DFT results

| Crystal | Space group | Case | Functional | Remark | Calculated electronic band gap [eV] | experiment |
|---|---|---|---|---|---|---|
| trigonal CdZn2Mg3Te6 | P31m, #157 | - | PBE0@PBE | - | 2.82 | - |
| hawleyite (CdS) | - | - | HSE06@PBE | - | 2.02 | band gap = 2.42 eV (sphalerite, 298 K) |
| orthorhombic-II ZrO2 | - | - | r2SCAN+D3(BJ)-ATM | - | 3.44 | ZrO2 (phase not stated): band gap = 5.8 eV (indirect) |
| tetragonal SnGeTe2(110) | P4/mmm, #123 | film 15.3 angstroms in thickness | revPBE | - | 0.00 | - |
| rhombohedral WSTe | R3m, #160 | freestanding sheet, 2L | vdW-DF | doubtful: the gap is so narrow that the bands may be crossed or inverted | 0.14 | - |
| orthorhombic GeSi5(100) | Imm2, #44 | 5.8 Å thick hydrogen-passivated film | PBE0@PBE | - | 2.86 | - |
| monoclinic MoSeTe | Cm, #8 | - | HSE06@PBE | - | 1.11 | - |
| 2H ε-GaSe | - | freestanding sheet, 1 ML | r2SCAN+D3(BJ) | - | 2.56 | GaSe (monolayer, P-6m2): band gap = 3.5 eV (monolayer, film, scanning tunnelling spectroscopy) |
| HfTiO4 | P2/c | (001) surface, 10.2 Å film | PBEsol0 | - | 5.16 | HfTiO4 (orthorhombic, Pbcn): optical gap = 3.42 eV (film, annealed, indirect allowed transition, XPS Hf:Ti 0.38:0.62, optical absorption) |
| rhombohedral BiSbSe3 | R3m, #160 | freestanding sheet, 2L | PBE+D3(BJ) | - | 0.37 | - |
| monoclinic CuAuCs2O2(010) | C2/m, #12 | film 8.7 angstroms in thickness | r2SCANh | - | 1.71 | - |
| trigonal YLaO3 | P3m1, #156 | - | DFT-PBE | - | 4.08 | - |